First-principles data

PBE+D3(BJ) run on LaSbTe4 (P-6m2) finished: near-Fermi-level density of states (DOS, window half-width ≈ 0.2 eV) = 0.626 states/eV per atom
PET-OMat-S (machine-learned potential) run on intermetallic RhNi4 (R-3m) finished: cell volume per atom = 11.6 Å^3/atom
PW91 run on tausonite (SrTiO3), at 4.5 GPa finished: CBM effective mass = 0.53 m0 [measured: SrTiO3 (Pm-3m): electron mass 1.8 mₑ (roughly, a density-of-states mass, at light doping, below 9 K, from the electronic specific heat, on Nb-doped single crystals)]
rev-vdW-DF2 run on tungsten chloride (WCl6) (Im-3m) finished: cell volume per atom = 34.5 Å^3/atom [measured: WCl6 (R-3): volume 25.50 Å³/atom (diffraction)]
GGA-PBE run on ordered Cd0.25Zn0.75Te (Pm) finished: calculated smallest valence-to-conduction band gap at the same k-point = 1.042 eV
MACE-MPA-0 (machine-learned potential) run on BeSe (Fm-3m) finished: energy difference ΔE with respect to the zincblende phase = 498.1 meV/atom
PBE+D3(BJ) run on Sn3GeO8 (P2/m) finished: average distance from the O site to its 3 nearest neighbors = 2.076 angstrom
TPSS run on barium calcium titanium oxide (BaCaTi2O6) (Amm2) (remark: doubtful) finished: CBM effective mass = 0.76 m0
GGA-PBEsol run on intermetallic MnFePtNi5 (Imma) finished: calculated bandgap energy = 0.00 eV
WC run on copper indium tungsten oxide (CuInW2O8) (P2), -2% uniaxial strain along [001] finished: calculated bandgap energy = 0.68 eV
SCAN run on La3AlO6 (R32) (remark: doubtful: it includes the strain energy of another functional's geometry) finished: ΔEf = -3.60 eV/atom
DFT-LDA run on intermetallic TiTa3Co8 (P3m1), -0.75% uniaxial strain along [0001] finished: calculated bandgap energy = 0.00 eV
GGA-PBEsol run on MoSiC2 (P3m1), +2.4% biaxial strain in the (0001) plane finished: near-Fermi-level density of states (DOS, window half-width ≈ 0.2 eV) = 0.319 states/eV per atom, mean Fermi velocity ⟨vF⟩ = 3.301 10⁵ m/s
PW91 run on MgZnGe2O6 (R3) finished: CBM effective mass = 0.28 m0
GFN1-xTB (tight binding) run on ordered Ge0.3Si0.7 (Imm2), -1.5% biaxial strain in the (001) plane finished: cell volume per atom = 22.4 Å^3/atom
DFT-LDA run on tantalum hafnium tungsten nitride (TaHfW2N4) (Cm) finished: near-Fermi-level density of states (DOS, window half-width ≈ 0.4 eV) = 0.255 states/eV per atom, E_rel (reference: Pmm2 ordering, 44% unlike pairs) = -3.495 meV/atom
r²SCAN run on strontium aluminum hafnium oxide (SrAl2HfO6) (R32) finished: calculated density = 6.803 g/cm^3, average nearest-neighbor distance = 1.953 angstrom, cell parameter a = 5.250 angstrom, lattice parameter c = 12.76 angstrom, average distance from the Hf site to its 3 nearest neighbors = 2.045 angstrom
r²SCAN run on Ca2NbSnO6 (I4/m), at 7.5 GPa finished: cell parameter a = 5.504 angstrom, lattice parameter c = 8.026 angstrom, calculated density = 5.296 g/cm^3, average nearest-neighbor distance = 2.091 angstrom, shortest Nb nearest-neighbour distance = 1.973 angstrom, d_max from Nb to its first coordination shell = 2.028 angstrom
GGA-PBEsol run on Ga4AlBN6 (Cm) finished: cell parameter a = 11.40 angstrom, unit-cell parameter b = 3.075 angstrom, lattice parameter c = 7.259 angstrom, calculated density = 5.416 g/cm^3, average nearest-neighbor distance = 1.801 angstrom, conventional-cell β = 105.1 deg
GGA-PBEsol run on BaSrO2 (R-3m) finished: ΔEf = -1.97 eV/atom
GGA-PBEsol run on yttrium scandium indium nitride (Y2ScInN4) (Pmmm), +6.75% shear strain between [100] and [010] finished: CBM effective mass = 0.18 m0
PBE+D3 run on Ge4N4OS (Cm), +1% uniaxial strain along [010] finished: hole eff. mass (directional harmonic avg.) = 2.067 m0
PET-OMat-S (machine-learned potential) run on Pt2Cu3 (R-3m), +2% biaxial strain in the (11-20) plane finished: cell volume per atom = 14.0 Å^3/atom
GGA-PBE run on intermetallic Mg3SmMnCu (Cmmm) finished: cell parameter a = 13.00 angstrom, unit-cell parameter b = 20.15 angstrom, lattice parameter c = 3.894 angstrom
rSCAN run on barium zirconium tin oxide (Ba2ZrSnO6) (P4/mmm), +1% biaxial strain in the (001) plane, other dimensions held finished: calculated bandgap energy = 2.69 eV [measured: unstrained BaZr0.5Sn0.5O3 (alloy, Pm-3m): band gap 4.2 eV (UV-vis diffuse reflectance at room temperature)]
GGA-PBEsol run on titanium molybdenum nickel silicide (TiMoNi2Si2) (Pmc21) finished: ΔEf = -0.74 eV/atom
PET-OMAD-S (machine-learned potential) run on HgGeSbBi (R3m) finished: ΔEf = 0.23 eV/atom
DFT-LDA run on α′-Ag3In (Pm-3m) (remark: doubtful) finished: near-Fermi-level density of states (DOS, window half-width ≈ 0.2 eV) = 0.284 states/eV per atom
RPBE run on PbSi5Ge6 (P3m1), -1% uniaxial strain along [0001] finished: near-Fermi-level density of states (DOS, window half-width ≈ 0.4 eV) = 0.103 states/eV per atom, strain energy = 0.619 meV/atom, σ (uniaxial, tension positive) = -0.855 GPa
GGA-PBE run on iron platinum germanide (FePt2Ge2) (Cmcm) finished: cell parameter a = 3.616 angstrom, unit-cell parameter b = 12.38 angstrom, lattice parameter c = 7.230 angstrom
GGA-PBEsol run on GeSSe, two-dimensional structure finished: minimum optical phonon frequency ω_min at the Γ point (imaginary modes negative) = 134.0 cm^-1
PET-OMat-S (machine-learned potential) run on LiBiGe2P4 (I-4) finished: minimum optical phonon frequency ω_min at the Γ point (imaginary modes negative) = 56.48 cm^-1